Simulation summary

B1 AgBr
functional: GGA-PBEsol
ν (Hill average): 0.406
aggregate compressional wave velocity V$_P$: 3.119 km s⁻¹
speed of sound (shear waves, polycrystal): 1.238 km s⁻¹
Debye characteristic temperature from elastic data: 147.2 K
experiment: Poisson's ratio 0.401 (treated as isotropic solid), longitudinal speed of sound 3.06 km/s (low temperature, LA phonon velocity near zone centre), Debye temperature 140 K (calorimetric)

cubic VFeSb
functional: GGA-PBEsol
ν (Hill average): 0.340
aggregate compressional wave velocity V$_P$: 5.709 km s⁻¹
speed of sound (shear waves, polycrystal): 2.814 km s⁻¹
Debye characteristic temperature from elastic data: 376.3 K

cubic Ag$_3$OI in Pm$\bar{3}$m
functional: GGA-PBEsol
ν (Hill average): 0.480

NaCl-type LiI
functional: GGA-PBEsol
ν (Hill average): 0.228
aggregate compressional wave velocity V$_P$: 3.147 km s⁻¹
speed of sound (shear waves, polycrystal): 1.867 km s⁻¹
Debye characteristic temperature from elastic data: 208.6 K
experiment: Poisson's ratio 0.262 (NaCl structure, polycrystal, 298 K, Voigt-Reuss-Hill average of single-crystal constants, from single-crystal elastic constants), longitudinal speed of sound 2.844 km/s (NaCl structure, polycrystal, derived from elastic constants and density, VRH average), transverse speed of sound 1.608 km/s (isotropic speed), Debye temperature 177 K (NaCl structure, 298 K, from elastic constants, from room-temperature elastic constants)

rocksalt TlCl
functional: DFT-LDA
ν (Hill average): 0.370
experiment: TlCl (CsCl type, Pm-3m): Poisson's ratio 0.324 (298 K, Hill average from single-crystal constants, ultrasonic pulse)

sphalerite (ZnS)
functional: GGA-PBEsol
ν (Hill average): 0.309
aggregate compressional wave velocity V$_P$: 5.448 km s⁻¹
speed of sound (shear waves, polycrystal): 2.864 km s⁻¹
Debye characteristic temperature from elastic data: 355.9 K
experiment: Poisson's ratio 0.29 (sphalerite, CVD material), longitudinal speed of sound 5.51 km/s (β), transverse speed of sound 2.78 km/s (from the shear modulus and density), Debye temperature 315 K (cubic, 300 K)

Rb in Im-3m
functional: GGA-PBEsol
ν (Hill average): 0.374
experiment: Poisson's ratio 0.292 (bcc)

diamond (C)
functional: GGA-PBE
ν (Hill average): 0.071
Vickers hardness H$_V$ from an empirical formula: 78.56 GPa
aggregate compressional wave velocity V$_P$: 17.93 km s⁻¹
speed of sound (shear waves, polycrystal): 12.18 km s⁻¹
Debye characteristic temperature from elastic data: 2216 K
experiment: Poisson's ratio 0.07 (diamond, indenter), Knoop hardness 8000 kgf/mm², or 78.45 GPa (diamond, natural), longitudinal speed of sound 18.1 km/s (diamond, 298 K), transverse speed of sound 12.31 km/s (cubic, 298 K, quasi-isotropic), Debye temperature 1860 K (diamond)

antiperovskite La$_3$AlN
functional: r²SCAN
ν (Hill average): 0.230
aggregate compressional wave velocity V$_P$: 4.756 km s⁻¹
speed of sound (shear waves, polycrystal): 2.816 km s⁻¹
Debye characteristic temperature from elastic data: 311.4 K

altaite (PbTe)
functional: GGA-PBEsol
ν (Hill average): 0.246
aggregate compressional wave velocity V$_P$: 3.132 km s⁻¹
speed of sound (shear waves, polycrystal): 1.817 km s⁻¹
Debye characteristic temperature from elastic data: 186.6 K
experiment: Poisson's ratio 0.28 (rock salt, ultrasonic sound velocity), longitudinal speed of sound 2910 m/s (rock-salt, ultrasonic), transverse speed of sound 1600 m/s (NaCl type), Debye temperature 130 K (calorimetric)

pyrite-type PtP$_2$ in Pa$\bar{3}$
functional: GGA-PBEsol
ν (Hill average): 0.238
aggregate compressional wave velocity V$_P$: 6.269 km s⁻¹
speed of sound (shear waves, polycrystal): 3.677 km s⁻¹
Debye characteristic temperature from elastic data: 488.0 K

TiRh3 in Pm-3m
functional: DFT-LDA
ν (Hill average): 0.269
aggregate compressional wave velocity V$_P$: 6.589 km s⁻¹
speed of sound (shear waves, polycrystal): 3.701 km s⁻¹
Debye characteristic temperature from elastic data: 515.5 K
experiment: Debye temperature 526 K (calorimetric)